Tl2SeI2Br4 (space group I4/m, No. 87); r²SCAN+rVV10 (remark: without LO-TO splitting); top optical phonon 198 cm⁻¹
K2BaBr4 (space group I-42d, No. 122); r²SCAN+rVV10 (remark: without LO-TO splitting); top optical phonon 141 cm⁻¹
Ta3O6N (space group Cc, No. 9); r2SCAN (remark: without LO-TO splitting); top optical phonon 949 cm⁻¹
TlTaF6 (space group R-3, No. 148); r2SCAN (remark: without LO-TO splitting); top optical phonon 683 cm⁻¹
PaBO4 (space group I41/amd, No. 141); r2SCAN (remark: without LO-TO splitting); top optical phonon 870 cm⁻¹
ZrCl4 (space group P2/c, No. 13); r²SCAN+rVV10 (remark: without LO-TO splitting); top optical phonon 405 cm⁻¹
CuSeCN (space group P63mc, No. 186); r²SCAN+rVV10 (remark: without LO-TO splitting); top optical phonon 2191 cm⁻¹
Pb5Ta4O15 (space group C2, No. 5); HSE06 (remark: without LO-TO splitting); top optical phonon 888 cm⁻¹
RbLiBeF4 (space group F-43m, No. 216); r2SCAN (remark: without LO-TO splitting); top optical phonon 821 cm⁻¹
Wadsley–Roth Nb9O21(PO4) (space group I-4, No. 82); r2SCAN (remark: without LO-TO splitting); top optical phonon 1082 cm⁻¹
Pt3P2S8 (space group P-3m1, No. 164); r²SCAN+D4 (remark: without LO-TO splitting); top optical phonon 737 cm⁻¹
MgCdSnSe4 (space group Pnma, No. 62); r2SCAN (remark: without LO-TO splitting); top optical phonon 279 cm⁻¹
Pd3Sc2Te3 (space group Imm2, No. 44); r²SCAN+rVV10 (remark: without LO-TO splitting); top optical phonon 241 cm⁻¹
K2TaNbO6 (space group Cm, No. 8); r2SCAN (remark: without LO-TO splitting); top optical phonon 837 cm⁻¹
Lu2GeTe4 (space group Fd-3m, No. 227); r²SCAN+rVV10 (remark: without LO-TO splitting); top optical phonon 161 cm⁻¹
elpasolite (K2NaAlF6); r²SCAN+rVV10 (remark: without LO-TO splitting); top optical phonon 599 cm⁻¹ [observed: highest zone-centre phonon = 590 cm⁻¹ (infrared band)]
NaLi4I5 (space group Cmc21, No. 36); r²SCAN+rVV10 (remark: without LO-TO splitting); top optical phonon 330 cm⁻¹
AlPS4 (space group P-42c); r2SCAN (remark: without LO-TO splitting); top optical phonon 595 cm⁻¹
Na2TiO3 (space group C2/c); HSE06 (remark: without LO-TO splitting); top optical phonon 691 cm⁻¹
ScSF (space group C2/m); r²SCAN+D4 (remark: without LO-TO splitting); top optical phonon 490 cm⁻¹
svyatoslavite (CaAl2Si2O8); r2SCAN (remark: without LO-TO splitting); top optical phonon 1120 cm⁻¹
KN3 (space group R-3m); r2SCAN (remark: without LO-TO splitting); top optical phonon 2056 cm⁻¹ [observed: KN3 (I4/mcm): highest zone-centre phonon = 2030 cm⁻¹ (powder, IR spectroscopy)]
K2HgO2 (space group I4/mmm, No. 139); HSE06 (remark: without LO-TO splitting); top optical phonon 633 cm⁻¹
AuSiP (space group P63mc); HSE06 (remark: without LO-TO splitting); top optical phonon 561 cm⁻¹